- CuAgBa₂S₄ [C2/m], same cell size and shape as Sr₂AgCuS₄: PBEsol (remark: without LO-TO splitting) highest-frequency Γ mode without LO–TO splitting 377 cm^-1
- NbCaSbO₆ [Cm]: PBEsol mean atomic volume 14 Å3/atom
- Al₅CuTi₄ [P-6m2]: PBEsol mean atomic volume 16 Å3/atom
- Al₃Ga₂P₃Sb₂ [Imm2]: mBEEF mean atomic volume 24 Å3/atom
- thortveitite (Sc2Si2O7) [C2/m], -1.2% biaxial strain in the (001) plane: rigid-ion Morse (force field) mean atomic volume 12 Å3/atom [measured: unstrained Sc2Si2O7 (C2/m): volume = 11.47 Å³/atom (diffraction)]
- PdZr₂N [P6₃/mmc]: PET-MAD-S 1.6 (machine-learned potential) Hill shear modulus 52.83 GPa, isotropic Young's modulus in the Voigt–Reuss–Hill (VRH) scheme 142.1 GPa, C11 230.8 GPa, C12 97.30 GPa, C13 118.1 GPa, C33 251.3 GPa
- ZnCuLaMg [Imm2]: HSE06 mean atomic volume 22 Å3/atom
- ZnMnIn₂F₆ [Fm-3m]: PBEsol+U calculated band gap E_g 2.7 eV
- MgCd₃S₂Te₂ [R3m]: PBEsol (remark: doubtful) average κ_L at 300 K 3.015 W/mK, average lattice thermal conductivity of the isotopically pure crystal at 300 K 3.070 W/mK
- VSe4 [P4/mcc]: SCAN calculated band gap E_g 0.0 eV
- GaIn₃ScN₅ [R3m]: HISS mean atomic volume 14 Å3/atom
- NaGeSb [R3m]: SCAN mean atomic volume 27 Å3/atom
- Mg₂YSi₂ [C2/m]: r²SCAN formation energy from the elements -0.4 eV per atom
- Sb₂InGaS₆ [R3]: PBEsol electron effective mass m* 1.77 m₀
- Ga₃Ca [Pm-3m]: MACE-MPA-0 (machine-learned potential) (remark: without LO-TO splitting) highest-frequency Γ mode without LO–TO splitting 219 cm^-1
- B2 MnNi [Pm-3m], -1.6% strain applied along the [110] axis: LDA mean density of states in a window of roughly ±0.2 eV centred on E_F 0.777 states/eV per atom, average v_F 3.312 10⁵ m/s, spin polarization near E_F -62.21 %, largest single-site spin moment (m_max) 3.340 Bohr magnetons, strain energy per atom 0.260 meV per atom, tension-positive uniaxial stress -1.477 GPa
- BiCoS [Pmn2₁], (010)-plane biaxial strain: +2.25%, cell clamped out of plane: SevenNet-l3i5 (machine-learned potential) (remark: without LO-TO splitting) highest-frequency Γ mode without LO–TO splitting 236 cm^-1
- GeSi₉C₂ [Pmm2], +0.8% strain applied along the [100] axis: HSEsol mean atomic volume 16 Å3/atom
- Cu₄CdCaO₆ [Pmm2], (100) in-plane biaxial strain of +3%: r2SCAN+SOC mean atomic volume 12 Å3/atom
- Rh₂Re [Cmcm], (010)-plane biaxial strain: +2%, cell clamped out of plane: BEEF-vdW mean density of states in a window of roughly ±0.2 eV centred on E_F 0.741 states/eV per atom, strain energy per atom 23.10 meV per atom, average in-plane stress (tensile positive) 12.60 GPa
- ZnTi₂ [P6₃/mmc], same cell size and shape as Ti₂Al: HISS (remark: doubtful: the cells may be in different spin or electronic states, so their differences needn't come from the stated change) mean density of states in a window of roughly ±0.2 eV centred on E_F 0.264 states/eV per atom
- Pd3Si2 [R-3m], +1.2% biaxial strain in the (0001) plane: MACE-MPA-0 (machine-learned potential) mean atomic volume 15 Å3/atom
- Sn₂As₂Te₅ [P-3m1]: revPBE0 (remark: doubtful) calculated band gap E_g 0.8 eV
- rock-salt InP [Fm-3m], -1.5% uniaxial strain along [111]: PBEsol mean atomic volume 20 Å3/atom [measured: unstrained InP (F-43m): volume = 25.03 Å³/atom (diffraction)]